Benchmark for Na2CO3 (C2/m)

### Density
| source | value | notes |
|---|---|---|
| PBE | 2.45 g/cm³ | calculated |
| HSE06 | 2.54 g/cm³ | calculated |
| HSE06+D3 | 2.69 g/cm³ | calculated |
| PBEsol | 2.564 g/cm³ | calculated |
| r2SCAN | 2.61 g/cm³ | calculated |
| PBE0 | 2.54 g/cm³ | calculated |
| r2SCAN+rVV10 | 2.66 g/cm³ | calculated |
| measured | 2.5 g/cm³ | powder, 298 K, approximate value |

### Cohesive energy
| source | value | notes |
|---|---|---|
| r2SCAN+rVV10 | 5 eV/atom | calculated |
| PBE | 4.96 eV/atom | calculated |
| r2SCAN | 4.92 eV/atom | calculated |
| measured | 2809.5 kJ/mol, or 4.8531 eV per atom | 298 K |

### Volume
| source | value | notes |
|---|---|---|
| PBE+D4 | 11.7 Å³/atom | calculated |
| PET-OMAD-S (machine-learned potential) | 11.54 Å³/atom | calculated |
| PBE0 | 11.54 Å³/atom | calculated |
| HSE06 | 11.56 Å³/atom | calculated |
| vdW-DF-cx | 11.68 Å³/atom | calculated |
| PET-MAD-S 1.6+D3(BJ) (machine-learned potential) | 10.96 Å³/atom | calculated |
| PET-OMAD-S+D3(BJ) (machine-learned potential) | 11.04 Å³/atom | calculated |
| r2SCAN+rVV10 | 11.01 Å³/atom | calculated |
| r2SCAN | 11.23 Å³/atom | calculated |
| revPBE+D3(BJ) | 11.45 Å³/atom | calculated |
| PBE+D3 | 11.55 Å³/atom | calculated |
| PBE | 11.97 Å³/atom | calculated |
| PBEsol | 11.44 Å³/atom | calculated |
| LDA | 10.59 Å³/atom | calculated |
| measured | 11.56 Å³/atom | 295 K, diffraction |
| measured | 11.39 Å³/atom | 110 K, diffraction |
| measured | 11.52 Å³/atom | diffraction |